DFT results

Within SevenNet-l3i5 (machine-learned potential), MgAgF4 (P21/c) is found to have a volume of 13.2 Å³ per atom.
Al₂PN (P4/mmm) was studied in DFT (r2SCAN), where its volume equals 12.4 Å³ per atom.
wurtzite GaAs was studied in PET-OMAD-S (machine-learned potential), where its volume equals 22.7 Å³ per atom. In the lab, GaAs (F-43m) shows a volume of 22.59 Å³/atom (diffraction).
Within DFT-PBEsol, PdPt₂Al₃ (P4/mmm) is found to have a volume of 14.2 Å³ per atom.
TiNi₂Si₂ (I4/mmm) was studied in HSEsol, where its volume equals 12.3 Å³ per atom.
Within PET-OMAD-S (machine-learned potential), hcp Ga (P63/mmc) is found to have a volume of 17.8 Å³ per atom. When Ga (Cmcm) is measured, the volume is 18.63 Å³/atom (220 K, diffraction).
GaAl₂N₃ (P3m1) was studied in WC, where its volume equals 11.0 Å³ per atom.
Within DFT-PBEsol, YAg₂Si₂ (I4/mmm) is found to have a volume of 17.9 Å³ per atom.
Within DFT-PBEsol, Zn₂GeSiAs₄ (I-42m) is found to have a volume of 21.8 Å³ per atom.
Within DFT-PBEsol, YScZn₂ (Fm-3m) is found to have a volume of 19.9 Å³ per atom.
pyrochlore Ca₂Ta₂O₇ was studied in hybrid DFT (HSE06), where its volume equals 12.9 Å³ per atom. Experiment gives it a volume of 12.67 Å³/atom (diffraction).
CsNdO₂ (R-3m) (external pressure of 2 GPa) was studied in DFT-PBEsol, where its volume equals 18.7 Å³ per atom. As measured, CsNdO2 (P63/mmc) at ambient pressure has a volume of 20.03 Å³/atom (diffraction).
Cd₂Zr₃O₈ (C2/m) (-0.8% [001] uniaxial strain) was studied in DFT-PBEsol, where its volume equals 14.0 Å³ per atom.
Within hybrid DFT (HSE06), Pt₈NiAg (P2/m) (remark: doubtful) is found to have a volume of 15.1 Å³ per atom.
K2MgGeSe2S2 (C2) was studied in DFT-PBEsol, where its volume equals 24.8 Å³ per atom.
RbO₂Cl (Cmcm) ((001) biaxial strain, ε = -0.5%) was studied in r²SCAN+D4, where its volume equals 19.5 Å³ per atom.
LaSc₂In₃ (P4/mmm) was studied in hybrid DFT (HSE06), where its volume equals 25.1 Å³ per atom.
Mg₂Zn₂STe₂Se (Pm) was studied in DFT (r2SCAN), where its volume equals 26.7 Å³ per atom.
Within DFT (r2SCAN), Ga₃InAsSb₂P (Pm) is found to have a volume of 26.4 Å³ per atom.
Within BLYP, PbZn3O4 (P-4m2) is found to have a volume of 14.8 Å³ per atom.
Within DFT (r2SCAN), V₈Ir (I4/mmm) is found to have a volume of 13.2 Å³ per atom.
Within DFT-PBEsol, ZrRhAs (F-43m) is found to have a volume of 18.3 Å³ per atom.
Sn2SiSe6 (R-3) was studied in HSE06+D3(BJ), where its volume equals 23.1 Å³ per atom.
Within rVV10, L21-TiNi₂Al is found to have a volume of 12.9 Å³ per atom.
Within hybrid DFT (HSE06), NaMgSb (P4/nmm) is found to have a volume of 27.3 Å³ per atom. Experiment gives it a volume of 27.57 Å³/atom (diffraction).
Within CHGNet 0.3.0 (machine-learned potential), CoNiO₃ (R-3) is found to have a volume of 9.4 Å³ per atom.
YLi₄Ag (F-43m) was studied in WC, where its volume equals 18.1 Å³ per atom.
NaK₃ZrSe₄ (P-43m) was studied in WC, where its volume equals 48.8 Å³ per atom.
SrBiAsO₆ (P312) ((0001) biaxial strain, ε = -2.4%) was studied in BLYP, where its volume equals 15.0 Å³ per atom.
Al₂CO (P-4m2) ((001) biaxial strain, ε = -2%) was studied in DFT-PBEsol, where its volume equals 11.0 Å³ per atom.
Ga₄AlP₄As (I-4m2) was studied in r²SCAN+rVV10, where its volume equals 20.6 Å³ per atom.
Within DFT (LDA), K₄CdAs₂ (R-3m) is found to have a volume of 35.0 Å³ per atom. Measurements on it find a volume of 38.42 Å³/atom (diffraction).